DFT results

SnSiP (space group P-3m1, No. 164) by optB86b-vdW -> formation energy 0.0 eV/atom
GeNF (space group Pca21, No. 29) by r2SCAN+D4 -> formation energy -1.2 eV/atom
Li2Ba4Cd3As6 (space group Cmcm, No. 63) by r2SCAN+rVV10 -> formation energy -1.0 eV/atom
Rb2GeIBr3 (space group Cm) by r²SCAN -> formation energy -1.3 eV/atom
NaSrBr3 (space group P63mc, No. 186) by GGA-PBEsol -> formation energy -1.9 eV/atom
Cu4UO5 (space group I4/m) by r2SCAN+U -> formation energy -1.4 eV/atom
Tl3NbO4 (space group Imm2, No. 44) by HSE -> formation energy -1.6 eV/atom
MgCl2 (magnesium chloride) (space group P42/mnm, No. 136) by r²SCAN -> formation energy -2.1 eV/atom [experimental value: MgCl2 (R-3m): formation enthalpy = -641.4 kJ/mol (298 K, experimental value from the JANAF tables)]
KLiZnS2 (space group I-4m2) by r²SCAN -> formation energy -1.3 eV/atom
CuI (copper(I) iodide) (space group R-3m, No. 166) by r2SCAN+D4 -> formation energy -0.1 eV/atom [experimental value: CuI (marshite, F-43m): formation enthalpy = -67.8 kJ/mol (298 K)]
LiGaCl4 (lithium tetrachlorogallate) (space group I-4, No. 82) by r2SCAN+rVV10 -> formation energy -1.7 eV/atom
RhPdH2 (space group P4/nmm, No. 129) by GGA-PBEsol -> formation energy -0.1 eV/atom